First-principles data

crystal; symmetry; case; measured; method; remark; result
baddeleyite (ZrO2); -; neutral interstitial Li atom, in the zirconium-rich limit, using a cell of 24 atoms; -; BLYP; -; formation energy 0.8 eV
Cs2PbGeBr6; I4/m; -; -; PET-OMAD-S (machine-learned potential); doubtful: the cell and its end members may not have kept one structure; energy of mixing from CsPbBr3 and CsGeBr3 in the I4/mcm structure 5.588 meV/atom
trigonal MnNbAs2(11-20) surface; P-3m1, no. 164; film thickness 6.8 Å; -; PW91; -; "density of states within about 0.2 eV of the Fermi level 0.912 states/eV per atom; spin polarisation near the Fermi level -26.75 %; largest spin moment on one atom 3.353 μB"
SnGeSi; P3m1; neutral Sn-on-Si antisite (next to 4 Sn), 24-atom cell, from the pure elements; -; DFT-PBEsol; -; formation energy 0.1 eV
RuGeO4; Cmmm; -; -; DFT-PBEsol; -; lowest optical phonon at the zone centre (negative if imaginary) 145.0 cm⁻¹
monoclinic MoWTe4; C2/m, no. 12; -; -; rVV10; -; volume 27 Å³/atom
fluorite-type SrF2(311) surface; -; film thickness 10.6 Å; -; r2SCAN+D3(BJ)-ATM; -; electron affinity 1.1 eV
InCu3O2; R-3m; (0001) surface, 9.7 Å film; -; SevenNet-0 (machine-learned potential); -; surface energy 0.2 J/m2
orthorhombic Ca3GeO; Imma, no. 74; Sb substituting for Ge, 1 of 6 replaced; -; DFT (LDA); doubtful: it includes the strain energy of another functional's geometry; substitution energy -0.6 eV
monoclinic HfTa2NbC4; C2/m, no. 12; -; -; vdW-DF; -; density of states within about 0.4 eV of the Fermi level 0.310 states/eV per atom
costibite CoSbS(100) surface; Pmn21, no. 31; film thickness 7.2 Å; -; DFT (r2SCAN); doubtful: it includes the strain energy of another functional's geometry; surface energy 1.2 J/m2
tetragonal Pb2HfTiO6; P4mm, no. 99; neutral missing O atom (next to 1 Hf), supercell size: 30 atoms, reference: pure elements; -; r2SCAN+rVV10; -; formation energy 5.7 eV
Mg8Si3Ge; Pm-3m; -; -; PBE0; doubtful: it includes the strain energy of another functional's geometry; energy of mixing from Mg2Ge and Mg2Si in the Fm-3m structure -0.001 meV/atom
orthorhombic PtPdSi2; Pmn21, no. 31; Ge substituting for Si (site 1 of 2), 1 of 16 replaced; -; DFT (LDA); -; "lattice constant a 3.521 Å; lattice constant b 5.569 Å; lattice constant c 5.971 Å; mean distance from the doped site to its 8 nearest neighbours 2.625 Å; change in volume per atom 0.533 %"
cubic BaF2; Fm-3m; (111) surface, 18.0 Å film; -; DFT-PBE; -; electron affinity 1.1 eV
cassiterite (SnO2); -; (001) facet, film thickness 6.4 Å; SnO2 (P42/mnm): ionisation energy 8.6 eV; vdW-DF-cx; -; ionization potential 7.0 eV
NiRu3; Pm-3m; -; -; DFT-PBEsol; -; computed band gap 0.0 eV
EuGe2-type CaSi2; -; -; "a = 3.85, c = 5.2 Å (diffraction); CaSi2 (C12, R-3m): density 2.5 g/cm³"; DFT-PBEsol; -; "lattice constant a 3.869 Å; lattice constant c 4.832 Å; density 2.551 g/cm³; mean distance to the nearest neighbour 2.589 Å; shortest distance between two atoms 2.385 Å"
GaAl3N4; Cm; (010) surface, 4.7 Å film; -; DFT-PBEsol; -; ionization potential 5.5 eV
Ta2O5; Pmmn; (100) surface, 5.8 Å film; -; DFT-PBEsol; -; ionization potential 6.1 eV
monoclinic TaNbO5(010) surface; P21/m, no. 11; film thickness 9.6 Å; -; DFT-PBEsol; -; surface energy 0.8 J/m2
alpha-NaS; -; -; NaS (R-3m): volume 26.23 Å³/atom (diffraction); PET-OMAD-S+D3(BJ) (machine-learned potential); -; volume 21 Å³/atom
C15 TiCo2; Fd-3m; Pd substituting for Co, 1 in 16; -; SevenNet-l3i5 (machine-learned potential); -; substitution energy 0.3 eV
orthorhombic WReB; Fmmm, no. 69; -; -; DFT-PBE; -; formation energy -0.2 eV/atom
rhombohedral PdAu(11-20) surface; R-3m, no. 166; film thickness 5.7 Å; -; DFT-PBE; -; "mean distance to the nearest neighbour 2.772 Å; distance between the film's outermost nuclei 4.193 Å; shortest distance between two atoms 2.753 Å"
Mn3Ir; P63/mmc; (0001) surface, 8.0 Å film; -; DFT (LDA); doubtful; work function 5.0 eV
SnGe3; P-3m1; -; -; DFT (LDA); -; computed band gap 0.0 eV
CsFeS2; Imm2; neutral Fe vacancy, 32-atom cell; -; DFT-PBE; -; "net spin moment of the cell 2 μB; largest spin moment on one atom 2.692 μB"
hexagonal HfTaN2; P-6m2, no. 187; Se substituting for N, 1 of 18 replaced; -; DFT-PBE; doubtful: it includes the strain energy of another functional's geometry; substitution energy 6.0 eV
NiAs-type CrSb; P63/mmc; (10-10) surface, 6.8 Å film; -; DFT-PBEsol; -; "mean distance to the nearest neighbour 2.675 Å; distance between the film's outermost nuclei 5.676 Å; shortest distance between two atoms 2.675 Å"
tetragonal Ba4Sr(100) surface; I4/m, no. 87; film thickness 16.2 Å; -; DFT-PBE; -; work function 2.3 eV
orthorhombic In2Al3As5; Imm2, no. 44; -; -; DFT (LDA); -; electron effective mass 0.06 m_e